Calculations on Ca3ZnO4 [Imm2] with GGA-PBE yield a me* of 0.36 m₀. With PET-OMat-S+D3(BJ) (machine-learned potential), we obtain for tetragonal Cu2GaAlTe4 [I-4, no. 82] a volume of 26.9 Å³ per atom. Calculations on hexagonal Cs2Se [P6_3/mmc, no. 194] (under 1 GPa) with PET-OMAD-S (machine-learned potential) yield a volume of 37.0 Å³ per atom. Calculations on tetragonal WNi [P4/mmm, no. 123] (ε_biax = -1.2% in the (001) plane) with GGA-PBEsol yield a volume of 12.9 Å³ per atom. Calculations on rhodochrosite (MnCO3) (ε_biax = -0.5% in the (10-10) plane) with MACE-MPA-0 (machine-learned potential) yield a volume of 10.9 Å³ per atom. When unstrained MnCO3 (R-3c) is measured, the volume is 10.29 Å³/atom (295 K, diffraction). Calculations on trigonal In2PbGeO4 [P-3m1, no. 164] (under 4 GPa) with LDA yield a density of states N(E) averaged over approximately EF ± 0.2 eV of 0.383 states/eV per atom. With r²SCAN, we obtain for trigonal ordered AlP0.5As0.5 [P3m1, no. 156] (ε_biax = -0.75% in the (0001) plane) a (0001) out-of-plane strain of 0.376 %. With GGA-PBE, we obtain for FePd2Pt [Pmmm] a density of states N(E) averaged over approximately EF ± 0.2 eV of 0.920 states/eV per atom, a mean Fermi speed of 3.316 10⁵ m/s, a spin polarization P close to the Fermi level of -31.33 % and a maximum site-projected spin moment of 3.073 μ_B.